KBe4P3 (P4/mmm)
functional: r2SCAN+rVV10
formation energy: -0.48 eV/atom

LuNi2Si2 (P4/nmm), NM calculation
functional: DFT (r2SCAN)
formation energy: -0.84 eV/atom

TlTbTe4 (P4/nbm)
functional: DFT (r2SCAN)
formation energy: -0.83 eV/atom

Ti4NH3 (R-3m)
functional: DFT (r2SCAN)
formation energy: -0.79 eV/atom

CsMnP (P4/nmm)
functional: DFT-PBE
formation energy: -0.43 eV/atom

Li3NiCoO5 (P-1)
functional: r2SCAN+U
formation energy: -1.60 eV/atom

Ni3F8 (P2)
functional: r2SCAN+U
formation energy: -1.93 eV/atom

Ra4Sr2Bi2O11 (C2)
functional: DFT (r2SCAN)
formation energy: -2.26 eV/atom

CoMnFeO4 (Pnma)
functional: r2SCAN+U
formation energy: -1.69 eV/atom

Ag4Zr3O8 (R-3m)
functional: DFT-PBE
formation energy: -1.97 eV/atom

Lu2ZnSe4 (Fd-3m)
functional: HSE06+D3
formation energy: -1.70 eV/atom

Li4CoN2 (Pmm2)
functional: DFT (r2SCAN)
formation energy: -0.23 eV/atom

PbTaO4 (C2/c)
functional: r2SCAN+rVV10
formation energy: -2.33 eV/atom

HfMnSi2 (Pbam)
functional: DFT (r2SCAN)
formation energy: -0.61 eV/atom

MgV2F6 (P21)
functional: r2SCAN+U
formation energy: -3.25 eV/atom

RbUN2 (Imma)
functional: DFT (r2SCAN)
formation energy: -0.98 eV/atom

VOBr (Pmmn)
functional: DFT-PBE
formation energy: -1.61 eV/atom

L12 VPt3
functional: DFT (r2SCAN)
formation energy: -0.52 eV/atom
measured: VPt3 (I4/mmm): formation enthalpy = -110 kJ/mol (direct synthesis calorimetry at 1473 K)

Ag3Cu4F12 (I4mm)
functional: DFT (r2SCAN)
formation energy: -1.55 eV/atom

Hf2Be4O (P-6m2)
functional: DFT (r2SCAN)
formation energy: -0.81 eV/atom

LuFeO3 (R3c)
functional: r2SCAN+U
formation energy: -2.80 eV/atom

Cs3F (Pm-3m)
functional: r2SCAN+rVV10
formation energy: -1.36 eV/atom

RbV2HSe2 (P4/mmm)
functional: hybrid DFT (HSE06)
formation energy: -1.21 eV/atom

Rb2PtSbAs (Pnma)
functional: DFT (r2SCAN)
formation energy: -0.60 eV/atom

Na2SrRu12O24 (I4/m)
functional: DFT (r2SCAN)
formation energy: -1.30 eV/atom

CsCl-type CsH (Pm-3m)
functional: hybrid DFT (HSE06)
formation energy: -0.14 eV/atom
measured: CsH (Fm-3m): formation enthalpy = -54.19 kJ/mol (powder, 298.15 K, National Bureau of Standards evaluation of thermochemical measurements)

Y2Hf3Os3Ir2 (P4mm)
functional: DFT-PBE
formation energy: -0.65 eV/atom

KSnN (P63mc)
functional: r2SCANh
formation energy: -0.09 eV/atom

La2Mn2Si2N (P42/nmc)
functional: DFT (r2SCAN)
formation energy: -0.68 eV/atom

Bi2CoHfO6 (R3)
functional: r2SCAN+U
formation energy: -2.05 eV/atom

La2PdTe3 (P3m1)
functional: DFT-PBE
formation energy: -1.30 eV/atom

RbSrSb (P4/nmm)
functional: DFT-PBE
formation energy: -0.78 eV/atom